First-principles data

Within r2SCAN, monoclinic CuScF5 [C2/c, monoclinic] is found to have a ratio of bulk to shear moduli (K/G) of 2.48, a longitudinal sound velocity of 6.15 km s⁻¹, a S-wave velocity V_S of 3.15 km s⁻¹, a mean sound velocity v_m of 3.53 km s⁻¹, a Debye temperature of 449 K and a minimum phonon thermal conductivity of 1.3 W/(m·K). tetragonal CuCoCrO4 [P4_122, tetragonal] was studied in HSE06, where its maximum absolute site-projected moment within Cr spheres equals 2.43 μB and its maximum absolute site-projected moment within Cu spheres equals 0.74 μB. Within r2SCAN, monoclinic NiRh5Ga6 [C2/m, monoclinic] is found to have an atomic volume of 13 A^3/atom. Ti3SiCN [P-3m1] was studied in r2SCAN, where its Ti 3d partial density of states at the Fermi level per eV per Ti atom equals 0.43, its Si 3p partial density of states at the Fermi level per eV per Si atom equals 0.11, its C 2p partial density of states at the Fermi level per eV per C atom equals 0.032 and its N 2p partial density of states at the Fermi level per eV per N atom equals 0.069. Within r2SCAN+U, trigonal KCeCr2O8 [P-3m1, trigonal] is found to have an energy separation to the next valence band of the same spin of 2.77 eV and a ΔE to VB top of opposite spin of 2.79 eV. Within r2SCAN+rVV10, monoclinic C13H9N3O [Cc, monoclinic] is found to have an effective mass of conduction electrons along a direction inclined 3° to the reciprocal lattice vector a* of 1.0 m₀, a conduction-band effective mass at 3° from the c axis of 13 m₀ and a conduction-band effective mass along b of 13 m₀. Within r2SCAN, orthorhombic Y4IrSe3 [Cmmm, orthorhombic] is found to have a net magnetic moment μ of 0.0 Bohr magnetons per atom. Within r2SCAN, orthorhombic VRhAs [Pnma, orthorhombic] is found to have a shear modulus of 87.1 GPa, a modulus of elasticity of 223 GPa, a Poisson's ratio of 0.28, a crystal density of 8.62 g/cc, a bulk modulus B of 168 GPa and a universal elastic anisotropy (A_U) of 0.11. tetragonal SnVSbO6 [P4_2nm, tetragonal] was studied in HSE06, where its calculated E_g equals 2.5 eV. Within r2SCAN+rVV10, monoclinic La4AsPS2 [P2/m, monoclinic] is found to have an atomic volume of 27 A^3/atom. Measurements on Nb3Te4 (P63/m) find a bulk modulus of 70 GPa (synchrotron powder X-ray diffraction in a diamond anvil cell). hexagonal Nb3Te4 [P6_3/m, hexagonal] was studied in r2SCAN+rVV10, where its incompressibility equals 66 GPa. monoclinic LiAuBr4 [P2_1/c, monoclinic] was studied in r2SCAN+rVV10, where its electric field gradient V_zz at Li equals 0.039 ×10²¹ V/m², its EFG asymmetry parameter η at the Li site equals 0.96, its abs(C_Q) for Li equals 0.038 MHz and its max. NQR freq. (Li) equals 0.022 MHz.